First-principles data

crystal; symmetry; case; method; volume [Å³/atom]; observed
Ag2La2O5; C2/m, #12; at 4 GPa; r2SCAN meta-GGA; 14.6; -
Fe3GaSi2; P6/mmm; -0.8% biaxial strain in the (0001) plane; PET-OMat-S (machine-learned potential); 13.3; -
RuW3; Immm, #71; -; MS-PBEl; 15.3; -
ZnPbS2; Pmn2_1, #31; at 1 GPa; r2SCAN+rVV10; 24.2; -
BiSbS2Te; Cm, #8; -; r2SCAN+D3(BJ); 27.8; -
Ba2Te2SeS; P1, #1; (001) biaxial strain, ε = +2.4%; GGA-PBEsol; 35.7; -
RhTiAs; F-43m, #216; uniaxial strain ∥ [111]: +1%; MACE-MPA-0 (machine-learned potential); 17.3; unstrained RhTiAs (Pnma): volume 14.88 Å³/atom (diffraction)
AuCd-type IrMo; -; uniaxial strain ∥ [001]: -3%; GGA-PBEsol; 14.3; unstrained IrMo (Pmma): volume 14.64 Å³/atom (diffraction)
AlB2-type VB2; P6/mmm; -; HSE06 hybrid DFT; 7.6; volume 7.93 Å³/atom (295 K, diffraction)
MgCd2SeTe2; P3m1, #156; -; r2SCAN meta-GGA; 32.4; -
Cu4SrBaO4; I-4m2, #119; -; GGA-PBEsol; 15.3; -
Al5As3P2; R3m, #160; -; HSE06 hybrid DFT; 21.9; -
Cd5Zn; P-6m2; -; r2SCAN meta-GGA; 20.5; -
Ru5Ta; P-62m, #189; -; WC; 14.1; -
ScLaSbTe; R3m, #160; -; r2SCAN+SOC; 29.9; -
Sc2Au2SeS3; Cm, #8; -; HSE06 hybrid DFT; 26.2; -
Al2GaScN4; P2/m, #10; -; MACE-MPA-0+D3(BJ) (machine-learned potential); 9.3; -
mercury(I) nitrite (HgNO2); P2_1/c, #14; at 3 GPa; HSE06+D3(BJ); 14.3; -
Sn2ZrO6; P-31m, #162; -; LDA+U; 12.1; -
Au2Pd3Mg; P-3m1, #164; -; GGA-PBEsol; 15.7; -
GeTiO4; Cc, #9; (100) biaxial strain, ε = -2%; SevenNet-0 (machine-learned potential); 20.9; -
Ga2ZnSiP4; I-42m, #121; -; B3LYP+SOC; 20.5; -
Al4PtCo5La2; Cmmm, #65; -; PET-OMat-S (machine-learned potential); 16.1; -
ZnHgCd2Se3S; Pmm2, #25; -; r2SCAN meta-GGA; 26.4; -